First-principles data

crystal, space group, case, lab value, method, cell volume per atom [Å³/atom]
VTi5C6, C2/m, -, -, DFT-LDA, 9.5
AgZnGaS3, C2221, -, -, r2SCAN meta-GGA, 20.8
RuSiB, Pnma, no spin, -, r2SCAN meta-GGA, 10.8
CdZnGe2Sb4, I-4, -, -, r²SCAN+rVV10, 29.6
BiYSe3, Pnma, -, -, HSE06+D3, 27.5
Y2WO6, P2/c, -, Y2WO6 (P212121): volume 13.01 Å³/atom (diffraction), r2SCAN meta-GGA, 12.4
Y3GaO, Cmcm, -, -, r²SCAN+rVV10, 20.9
CuK3S2, R-3c, -, -, HSE06 hybrid DFT, 30.9
BiAgOSe, P4/nmm, -, -, r²SCAN+rVV10, 18.7
Pd3Sc5, P4/mmm, -, -, r2SCAN meta-GGA, 19.5
PtBa2, R-3m, -, -, r²SCAN+rVV10, 44.4
Be4CdTe5, I-4, -, -, HSE06+D3, 23.3
orthorhombic NaOH, -, -, NaOH (P21/m): volume 10.98 Å³/atom (diffraction), r²SCAN+rVV10, 10.2
rocksalt CdS, Fm-3m, -, CdS (F-43m): volume 24.81 Å³/atom (diffraction), r2SCAN meta-GGA, 20.3
Cd3Pd, I4/mmm, -, -, r2SCAN meta-GGA, 18.6
La8Ge5Bi, I-4, -, -, DFT (PBEsol), 28.8
Ni40Si16C, C2/m, no spin, -, r2SCAN meta-GGA, 10.8
ErBa2O3Cl, P4/nmm, no spin, -, r2SCAN meta-GGA, 20.1
In2MgCu2S5, C222_1, -, -, r²SCAN+rVV10, 21.2
ZnAl, R-3m, -, -, r2SCAN meta-GGA, 15.2
Zn4Pd2Sr, Pnma, -, -, r2SCAN meta-GGA, 17.6
In2Mn2Ge, P-3m1, -, -, r2SCAN meta-GGA, 19.5
Mn3Cs4Cl10, I4/mmm, -, -, r²SCAN+U+rVV10, 28.4
PbRh2Ba2, Immm, -, -, r2SCAN meta-GGA, 27.6
Ta2SrCs2O7, I4/mmm, -, -, r2SCAN meta-GGA, 16.2
Mg3PbTl24Cl32, Pm-3m, -, -, HSEsol, 33.2
Ni3Co2, I4/mmm, -, -, r2SCAN meta-GGA, 10.6
Ga2Ag4Ba, Cmmm, -, -, r2SCAN meta-GGA, 21.7
GeSb2Se4, R3m, -, -, r²SCAN+D4, 26.1
Cu4Ca3, Cmcm, -, -, r2SCAN meta-GGA, 20.9
NaNb2O8As, P2_1/c, -, -, r2SCAN meta-GGA, 13.0
V2Sb, I4/mmm, -, -, DFT (PBEsol), 16.8